Calculated properties

According to r2SCAN+rVV10, BaCu4S3 in Cmcm has a volume per atom of 17.9 Å³ per atom. Experiment gives BaCu4S3 (Cmcm) a volume of 18.24 Å³/atom (diffraction).

According to HSE06, KYS2 in R-3m has a calculated smallest direct band-gap energy E<sub>g</sub>,dir of 4.07 eV.

According to PBEsol, Zr<sub>2</sub>PTe<sub>2</sub> in P-3m1, No. 164 has a phonon-limited electrical resistivity at 300 K in the lowest-resistivity direction of 36.09 uOhm cm, a resistivity anisotropy ρ<sub>max</sub>/ρ<sub>min</sub> of 6.65, an electron-phonon resistivity at 77 K in the Ziman approximation of 7.70 uOhm cm, a phonon-limited (1/ρ)(dρ/dT) at T = 300 K of 0.369 % per K, an electron momentum relaxation time at 300 K (Drude model) of 8.3 fs and a PBEsol plasma energy of 3.43 eV.

According to PBEsol, Ta4FeP in P4/mcc has a density ρ of 14.64 g/cm³ and a density of states at the Fermi energy of 0.89 per eV per atom. In experiments on Ta4FeP (P4/mcc), the density is 14.45 g/cm³ (Nb4CoSi type, X-ray density, X-ray diffraction).

At the r2SCAN+rVV10 level, Li<sub>5</sub>Ir<sub>2</sub>PdPt<sub>2</sub> in P-6m2, No. 187 shows a formation energy ΔE<sub>cp</sub> relative to the most competing phases of 20 meV per atom and a density of states at the Fermi energy of 0.45 per eV per atom.

According to HSE06, lambda-Ta<sub>2</sub>O<sub>5</sub> in Pbam, No. 55 has a calculated smallest direct band-gap energy E<sub>g</sub>,dir of 3.75 eV. As measured, Ta2O5 (Amm2) has a band gap of 4.0 eV (powder, diffuse reflectance).

At the HSE06 level, H2S in Fmm2 shows a volume per atom of 21.3 Å³ per atom. In experiments on H2S (P42), the volume is 15.50 Å³/atom (diffraction).

According to r²SCAN, VNiSb in F-43m, No. 216 has a hyperbolic bandwidth of 0.00 eV, a C* of 4, a L* of 72, a redness (a*) of -1, a CIE b* of -4 and a smallest eigenvalue of the plasma frequency tensor of 1.30 eV.

At the r²SCAN level, SnGeSe2 in R3m shows a formation energy per atom of -0.28 eV atom⁻¹.

According to rev-vdW-DF2, BiNbS2 in P-6m2 has a volume per atom of 21.8 Å³ per atom.

At the r2SCAN+rVV10 level, CsMgP in P4/nmm, No. 129 shows a formation energy per atom of -0.81 eV atom⁻¹.

According to HSE06, NaTlO in R-3m, No. 166 has a volume per atom of 19.3 Å³ per atom.

At the r²SCAN level, MgGa<sub>2</sub>Te<sub>4</sub> in I-4, No. 82 shows a density ρ of 4.90 g/cm³ and an E<sub>coh</sub> of 2.95 eV atom⁻¹.

At the derived from a calculation of masses (PBEsol's bands fitted to HSE06's, without spin-orbit coupling) level, Ca₃AsBr₃ in Pm-3m shows a limited electron density-of-states effective mass (HSE06) of 1.14 m_e.

At the r2SCAN+rVV10 level, Cs<sub>2</sub>O<sub>2</sub> in Immm, No. 71 shows a max(⟨m<sub>e</sub>*⟩, ⟨m<sub>h</sub>*⟩) of 1.71 m_e and a mean effective mass ratio max(m<sub>e</sub>*, m<sub>h</sub>*)/min(m<sub>e</sub>*, m<sub>h</sub>*) of 2.86.

At the PBEsol level, CaAl<sub>2</sub>Si<sub>2</sub> in P-3m1, No. 164 shows a square-wire resistivity ρ (w = 8 nm, T = 300 K) of 72.9 uOhm cm.

At the r2SCAN+rVV10 level, OsSb2Te in P21/c shows a density ρ of 9.19 g/cm³, a formation energy ΔE<sub>cp</sub> relative to the most competing phases of -33 meV per atom and an E<sub>coh</sub> of 4.31 eV atom⁻¹.

According to r2SCAN+rVV10, LaTeF in P6<sub>3</sub>/mmc, No. 194 has a volume per atom of 24.0 Å³ per atom.

At the r²SCAN level, PtSe2 in Fd-3m shows a formation energy per atom of -0.46 eV atom⁻¹.

According to r2SCAN+D4, BiAuS<sub>2</sub> in R-3m, No. 166 has a magnetic moment per atom of 0.00 Bohr magnetons per atom.

At the PBE level, Ca<sub>2</sub>TlGa in Fm-3m, No. 225 shows a volume per atom of 27.3 Å³ per atom.

According to r²SCAN, Li<sub>5</sub>Cd in P-62m, No. 189 has a magnetic moment per atom of 0.00 Bohr magnetons per atom.

According to r²SCAN, AlRh(BO<sub>3</sub>)<sub>2</sub> in R-3, No. 148 has a volume per atom of 8.5 Å³ per atom.

At the r2SCAN+rVV10 level, YIn<sub>3</sub>Te<sub>4</sub> in Pm-3m, No. 221 shows a formation energy per atom of -0.71 eV atom⁻¹.

According to PBEsol, for the best-conducting or the mean polarisation, YPt<sub>2</sub>Al<sub>2</sub> in I4/mmm, No. 139 (wavelength: 633, thickness: 10) (remark: above a zero of ε1 at 2.85 eV that is too damped to count) has a lowest plasmon excitation energy (polarization-averaged or polarized along the best-conducting direction) of 15.62 eV.

According to r²SCAN, RbZr<sub>2</sub>Pd<sub>2</sub>As<sub>3</sub> in P-3m1, No. 164 has a magnetic moment per atom of 0.00 Bohr magnetons per atom.

According to r²SCAN, Hf<sub>6</sub>FeIn<sub>2</sub> in P-62m, No. 189 has a density ρ of 12.00 g/cm³, a formation energy ΔE<sub>cp</sub> relative to the most competing phases of 16 meV per atom, an E<sub>coh</sub> of 5.48 eV atom⁻¹ and a density of states at the Fermi energy of 0.85 per eV per atom.

According to r2SCAN+rVV10, BrCl<sub>2</sub> in Cmce, No. 64 has a volume per atom of 27.7 Å³ per atom.

At the r²SCAN level, PbPdO<sub>2</sub> in Imma, No. 74 shows a magnetic moment per atom of 0.00 Bohr magnetons per atom.

According to an independent-particle absorption spectrum (r2SCAN, shifted to HSE06's gap), Mg<sub>3</sub>P<sub>2</sub> in P-3m1, No. 164 has a high-frequency dielectric constant ε<sub>∞</sub> in the independent-particle approximation of 8.09, a zero-frequency birefringence at the independent-particle level of 0.105, an independent-particle refractive index in the long-wavelength limit of 2.84, a spread in the absorption edge across light polarizations of 0.48 eV and a calculated blueshift of the optical absorption onset from the electronic band gap of 1.13 eV.

At the r²SCAN level, PbF<sub>2</sub> in P-62m, No. 189 shows a formation energy per atom of -2.54 eV atom⁻¹. Measurements on PbF2 (phase not stated) find a formation enthalpy of -158.5 kcal/mol (single crystal, 298 K).

According to r²SCAN, ReB2-type OsB<sub>2</sub> has a density ρ of 12.98 g/cm³, an E<sub>coh</sub> of 7.05 eV atom⁻¹ and a density of states at the Fermi energy of 0.312 per eV per atom. Experiment gives OsB2 (orthorhombic, Pmmn) a density of 12.83 g/cm³ (theoretical density).